Computed values

wurtzite GaN (space group P6_3mc), ε_biax = +2.4% in the (11-20) plane, all other strains zero; PBE0@PBE; calculated band gap: 3.35 eV [observed: unstrained GaN (wurtzite, P63mc): band gap = 3.44 eV (300 K)]
Hg2O5SnSr (space group P3m1); PBE+D3(BJ); calculated band gap: 0.00 eV
SSe3W2 (space group P-6m2); LAK; calculated band gap: 0.69 eV
GeIr2Si (space group Pmn2_1), under uniaxial strain of -1% in the [100] direction; PBEsol; calculated band gap: 0.00 eV
MoS4W, 2D slab, +0.75% in-plane uniaxial strain perpendicular to the shortest lattice vector; GFN1-xTB (tight binding); calculated band gap: 1.63 eV
InPS4 (space group I-4), under 4 GPa; PBEsol+D3(BJ); calculated band gap: 2.19 eV [observed: InPS4 (I-4) at ambient pressure: band gap = 3.44 eV]
orthorhombic N2SiZn, ε_biax = +1% in the (001) plane, all other strains zero; PBE0@PBE; calculated band gap: 5.38 eV
Cu2HgZr (space group Fm-3m); PBE+SOC; calculated band gap: 0.00 eV
zinc-blende AlAs (space group F-43m), -1.5% uniaxial strain along [111]; GW (G0W0 from PBE); calculated band gap: 1.90 eV [observed: unstrained AlAs (F-43m): band gap = 2.16 eV]
Al2N5Sc2Y (space group R3m), under 3 GPa; LDA; calculated band gap: 0.21 eV
Br3S2SbSn2 (space group Cmc2_1); rev-vdW-DF2; calculated band gap: 0.82 eV
Cd2Zn3S3Se2 (space group R3m), -3% uniaxial strain along [0001]; r2SCAN; calculated band gap: 1.87 eV
H2LiMg (space group P4/mmm), cell parameters taken from LiZnH2; vdW-DF; calculated band gap: 0.00 eV
SeTe7W4 (space group P3m1); r2SCAN; calculated band gap: 0.70 eV
Na2NbO4Zn (space group P-6m2), cell parameters taken from Na2ZnVO4; PBE; calculated band gap: 0.00 eV
NbO5Ta (space group Pm), under uniaxial strain of +2% in the [001] direction; HSEsol; calculated band gap: 3.48 eV
As3Ba5H (space group P6_3/mcm), cell parameters taken from Sr5As3H; PBEsol; calculated band gap: 0.32 eV
GaIn3SSe3 (space group P3m1), under biaxial strain of +1.5% in the (0001) plane; r²SCAN+D4; calculated band gap: 0.61 eV
AsFPt, 2D slab, +3% in-plane uniaxial strain perpendicular to the shortest lattice vector; HSE06; calculated band gap: 2.67 eV
t-O2Zr; PBE0@PBE; calculated band gap: 6.81 eV [observed: band gap = 5.8 eV (tetragonal)]
MgPbSe2 (space group P3m1), cell parameters taken from PbCdSe2; HSE06@PBE; calculated band gap: 1.69 eV
Ba2O6PbZr (space group I4/m), ε_biax = +1.6% in the (001) plane, all other strains zero; HSE06@PBE; calculated band gap: 3.60 eV
Na3LiNb4O12 (space group C2), +1.5% biaxial strain in the (001) plane; HSE06@PBE; calculated band gap: 5.64 eV
alpha-P2Zn3, under biaxial strain of +2% in the (100) plane; mBJ; calculated band gap: 1.18 eV [observed: unstrained P2Zn3 (P42/nmc): band gap = 1.5 eV (300 K, direct)]
MoN2Ti (space group P6_3/mmc), under 16 GPa; PBEsol; calculated band gap: 0.00 eV
GeO8Si2Sn (space group P3), under biaxial strain of +1.6% in the (0001) plane; PBE+D3; calculated band gap: 3.21 eV
sphalerite SeZn; GW (G0W0 from PBE); calculated band gap: 2.26 eV [observed: band gap = 2.7 eV (p-type)]
As3Ga4Sb (space group P-43m); AM05 (remark: doubtful: the gap is so narrow that the bands may be crossed or inverted); calculated band gap: 0.02 eV [observed: GaAs0.75Sb0.25 (alloy, F-43m): band gap = 1.08 eV (film, 300 K, photoemission)]
CGe7Pb2Si6 (space group P3m1), under 1 GPa; r2SCAN; calculated band gap: 0.00 eV
K2TlScBr6 (space group Fm-3m), at 4 GPa; WC; calculated band gap: 2.10 eV
CdClHgP (space group Pmm2); PBE+D3(BJ); calculated band gap: 1.01 eV
As3GaIn2 (space group I-4m2), ε_biax = +2.4% in the (001) plane, all other strains zero; HSEsol; calculated band gap: 0.16 eV